compound	space group	case	lab value	theory	result
In$_{3}$Ga$_{4}$P$_{5}$As$_{2}$	#160	+1.5% biaxial strain in the (0001) plane	-	DFT (r2SCAN)	cell length a 4.093 Å; lattice constant c 68.98 Å; D$_{calc}$ 4.620 g/cm^3; average distance from each atom to its closest neighbor 2.435 Å; minimum first-shell distance around P 2.354 Å; longest P–X distance (X = first-shell neighbor) 2.558 Å
rhombohedral Cr2Se3	R-3	-3% biaxial strain in the (0001) plane	unstrained Cr2Se3 (M (monoclinic, I2/m), C2/m): density 5.84 g/cm³ (X-ray density); unstrained Cr2Se3 (R-3): a = 6.25, c = 17.28 Å (diffraction)	DFT-PBEsol	cell length a 6.052 Å; lattice constant c 17.67 Å; D$_{calc}$ 6.062 g/cm^3; average distance from each atom to its closest neighbor 2.461 Å; minimum first-shell distance around Se 2.456 Å; longest Se–X distance (X = first-shell neighbor) 2.534 Å
CdZnSeTe	R3m	-	-	DFT (r2SCAN)	cell length a 4.305 Å; lattice constant c 21.49 Å; D$_{calc}$ 5.553 g/cm^3; average distance from each atom to its closest neighbor 2.606 Å
Cd$_{4}$MgS$_{4}$Te	#160	-1.2% uniaxial strain along [0001]	-	hybrid DFT (HSE06)	cell length a 4.242 Å; lattice constant c 51.11 Å; D$_{calc}$ 4.565 g/cm^3; average distance from each atom to its closest neighbor 2.543 Å; minimum first-shell distance around Cd 2.523 Å; longest Cd–X distance (X = first-shell neighbor) 2.822 Å
C$_{10}$H$_{6}$F$_{6}$N$_{2}$O$_{2}$	#2	-	a = 5.09, b = 5.416, c = 10.141 Å (single crystal, 294 K, single-crystal diffraction, on the paper's own axes)	r²SCAN+D3(BJ)	cell length a 5.082 Å; b-axis length 5.169 Å; lattice constant c 9.762 Å; D$_{calc}$ 1.952 g/cm^3; average distance from each atom to its closest neighbor 1.196 Å; minimum first-shell distance around C 1.077 Å
MnFe$_{2}$B$_{4}$ (manganese iron boride)	#71	-	-	DFT-PBEsol	cell length a 2.868 Å; b-axis length 2.933 Å; lattice constant c 12.58 Å; D$_{calc}$ 6.584 g/cm^3; average distance from each atom to its closest neighbor 1.897 Å
Y$_{5}$Ti$_{3}$N$_{8}$ (yttrium titanium nitride)	#166	-1.6% uniaxial strain along [1-100]	-	DFT (r2SCAN)	cell length a 6.468 Å; lattice constant c 16.18 Å; D$_{calc}$ 5.892 g/cm^3; average distance from each atom to its closest neighbor 2.248 Å; minimum first-shell distance around Y 2.296 Å; longest Y–X distance (X = first-shell neighbor) 2.427 Å
Fe-Ir-Zn compound Fe$_{2}$IrZn	#65	spins parallel	-	DFT-PBEsol	cell length a 5.130 Å; b-axis length 7.402 Å; lattice constant c 2.621 Å; D$_{calc}$ 12.32 g/cm^3; average distance from each atom to its closest neighbor 2.565 Å
Sc2CI2	P-3m1	-0.5% biaxial strain in the (0001) plane	-	HSE06+D3	cell length a 3.614 Å; lattice constant c 10.21 Å; D$_{calc}$ 5.113 g/cm^3; average distance from each atom to its closest neighbor 2.607 Å; minimum first-shell distance around Sc 2.397 Å; longest Sc–X distance (X = first-shell neighbor) 2.397 Å
MoFeS$_{4}$Cl	#129	-	-	rVV10	cell length a 7.901 Å; lattice constant c 5.555 Å; D$_{calc}$ 3.022 g/cm^3; average distance from each atom to its closest neighbor 2.204 Å
Ga-Al-Bi compound GaAlBi$_{2}$	#40	-	-	DFT-PBEsol	cell length a 8.993 Å; b-axis length 8.971 Å; lattice constant c 12.63 Å; D$_{calc}$ 6.711 g/cm^3; average distance from each atom to its closest neighbor 2.740 Å
Co-Ni compound Co$_{3}$Ni	#194	-	-	DFT-PBEsol	cell length a 4.903 Å; lattice constant c 3.970 Å; D$_{calc}$ 9.463 g/cm^3; average distance from each atom to its closest neighbor 2.435 Å; minimum first-shell distance around Ni 2.443 Å; longest Ni–X distance (X = first-shell neighbor) 2.452 Å
Sr2RuS4	I4/mmm	at 4 GPa	-	DFT (r2SCAN)	cell length a 4.480 Å; lattice constant c 15.14 Å; D$_{calc}$ 4.421 g/cm^3; average distance from each atom to its closest neighbor 2.492 Å; minimum first-shell distance around Ru 2.240 Å; longest Ru–X distance (X = first-shell neighbor) 2.504 Å
Zn$_{2}$Cd$_{5}$Se$_{3}$Te$_{4}$	#160	-	-	DFT (r2SCAN)	cell length a 4.417 Å; lattice constant c 75.88 Å; D$_{calc}$ 5.595 g/cm^3; average distance from each atom to its closest neighbor 2.660 Å
C$_{5}$H$_{5}$BrClN	#29	at 0.5 GPa	C5H5BrClN (Pca21): a = 14.274, b = 4.44, c = 10.581 Å (297 K, diffraction, on the paper's own axes)	r²SCAN+D3(BJ)	cell length a 14.17 Å; b-axis length 4.220 Å; lattice constant c 10.38 Å; D$_{calc}$ 2.081 g/cm^3; average distance from each atom to its closest neighbor 1.223 Å; minimum first-shell distance around H 1.069 Å
HgCN2	P21/c	-	a = 5.552 Å (diffraction by Liu et al., on the paper's own axes)	r²SCAN+rVV10	cell length a 5.472 Å; b-axis length 7.032 Å; lattice constant c 6.705 Å; D$_{calc}$ 6.632 g/cm^3; average distance from each atom to its closest neighbor 1.442 Å; ∠(a, c) of the conventional cell 110.9 deg
Zr$_{4}$S$_{2}$Se$_{5}$Te	#156	-1.5% biaxial strain in the (0001) plane	-	r²SCAN+D3(BJ)	cell length a 3.720 Å; lattice constant c 24.88 Å; D$_{calc}$ 5.300 g/cm^3; average distance from each atom to its closest neighbor 2.653 Å; minimum first-shell distance around Se 2.648 Å; longest Se–X distance (X = first-shell neighbor) 2.692 Å
Ca$_{2}$Fe$_{2}$N$_{3}$ (calcium iron nitride)	#12	-1.6% uniaxial strain along [010]	-	DFT (r2SCAN)	cell length a 9.878 Å; b-axis length 3.210 Å; lattice constant c 5.605 Å; D$_{calc}$ 4.546 g/cm^3; average distance from each atom to its closest neighbor 2.007 Å; minimum first-shell distance around N 1.797 Å
Nb$_{3}$AlN$_{2}$ (niobium aluminum nitride)	#194	-2% biaxial strain in the (0001) plane	-	DFT (r2SCAN)	cell length a 3.025 Å; lattice constant c 19.77 Å; D$_{calc}$ 7.074 g/cm^3; average distance from each atom to its closest neighbor 2.304 Å; minimum first-shell distance around Nb 2.189 Å; longest Nb–X distance (X = first-shell neighbor) 2.219 Å
cubic caesium lead bromide	#221	-	a = 5.874 Å (cubic perovskite); CsPbBr3 (orthorhombic, Pnma): density 4.87 g/cm³ (300 K)	DFT-PBEsol	cell length a 5.866 Å; D$_{calc}$ 4.770 g/cm^3; average distance from each atom to its closest neighbor 3.176 Å; d$_{min}$(Pb–any atom) 2.933 Å
Ru-Ir-Co compound Ru$_{2}$Ir$_{9}$Co	#123	+2.4% biaxial strain in the (001) plane	-	DFT-PBEsol	cell length a 3.886 Å; lattice constant c 11.16 Å; D$_{calc}$ 19.61 g/cm^3; average distance from each atom to its closest neighbor 2.680 Å; minimum first-shell distance around Co 2.673 Å; longest Co–X distance (X = first-shell neighbor) 2.748 Å
NbTe2	P63/mmc	-	NbTe2 (C2/m): density 7.6 g/cm³	r²SCAN+rVV10	cell length a 3.702 Å; lattice constant c 27.16 Å; D$_{calc}$ 7.174 g/cm^3; average distance from each atom to its closest neighbor 2.800 Å
PtNi3Ge2	P-6m2	-	-	DFT (r2SCAN)	cell length a 4.106 Å; lattice constant c 5.260 Å; D$_{calc}$ 11.16 g/cm^3; average distance from each atom to its closest neighbor 2.411 Å
Ge4SF6	R3	-	-	r²SCAN+rVV10	cell length a 8.274 Å; lattice constant c 9.365 Å; D$_{calc}$ 3.917 g/cm^3; average distance from each atom to its closest neighbor 1.942 Å
scheelite-type SrMoO4	I41/a	at 8 GPa	SrMoO4 (I41/a) at ambient pressure: density 4.662 g/cm³ (298 K); SrMoO4 (tetragonal scheelite, I41/a) at ambient pressure: a = 5.391, c = 12.012 Å (300 K, powder XRD)	hybrid DFT (HSE06)	cell length a 5.286 Å; lattice constant c 11.57 Å; D$_{calc}$ 5.084 g/cm^3; average distance from each atom to its closest neighbor 1.880 Å; minimum first-shell distance around O 1.755 Å; longest O–X distance (X = first-shell neighbor) 1.755 Å
Mg$_{2}$ScWO$_{6}$ (magnesium scandium tungsten oxide)	#146	R3 order with 25% unlike pairs	-	DFT (r2SCAN)	cell length a 5.192 Å; lattice constant c 14.02 Å; D$_{calc}$ 5.681 g/cm^3; average distance from each atom to its closest neighbor 1.997 Å
AuCoS$_{2}$ (gold cobalt sulfide)	#15	-	-	DFT-PBEsol	cell length a 13.82 Å; b-axis length 3.320 Å; lattice constant c 5.804 Å; D$_{calc}$ 8.302 g/cm^3; average distance from each atom to its closest neighbor 2.230 Å; ∠(a, c) of the conventional cell 105.9 deg
Sr$_{3}$PbCu$_{2}$O$_{6}$ (strontium lead copper oxide)	#1	C2 order	-	DFT-PBEsol	cell length a 5.253 Å; b-axis length 5.254 Å; lattice constant c 6.798 Å; D$_{calc}$ 6.695 g/cm^3; average distance from each atom to its closest neighbor 2.119 Å
M-fergusonite lutetium orthoniobate	-	+4.5% biaxial strain in the (001) plane	LuNbO4 (C2/c): a = 6.981, b = 10.827, c = 5.041 Å (single crystal, single-crystal X-ray diffraction, on the paper's own axes)	DFT-PBEsol	cell length a 7.259 Å; b-axis length 11.26 Å; lattice constant c 5.106 Å; D$_{calc}$ 7.709 g/cm^3; average distance from each atom to its closest neighbor 1.927 Å; minimum first-shell distance around Lu 2.246 Å
NiBa$_{4}$SbO$_{8}$	#65	-	-	DFT (r2SCAN)	cell length a 5.767 Å; b-axis length 13.10 Å; lattice constant c 5.755 Å; D$_{calc}$ 6.554 g/cm^3; average distance from each atom to its closest neighbor 2.184 Å
C3H20N4O10	Fmm2	at 3 GPa	C3H20N4O10 (Fmm2): a = 7.192, b = 15.891, c = 10.491 Å (diffraction, on the paper's own axes)	r²SCAN+D3(BJ)	cell length a 6.557 Å; b-axis length 15.51 Å; lattice constant c 10.43 Å; D$_{calc}$ 1.705 g/cm^3; average distance from each atom to its closest neighbor 1.090 Å; minimum first-shell distance around O 0.976 Å
VAg$_{2}$PO$_{6}$	#12	-	a = 12.431, b = 6.298, c = 6.3 Å (single crystal, single-crystal X-ray diffraction, on the paper's own axes)	hybrid DFT (HSE06)	cell length a 12.60 Å; b-axis length 6.258 Å; lattice constant c 6.394 Å; D$_{calc}$ 5.186 g/cm^3; average distance from each atom to its closest neighbor 1.704 Å; ∠(a, c) of the conventional cell 88.81 deg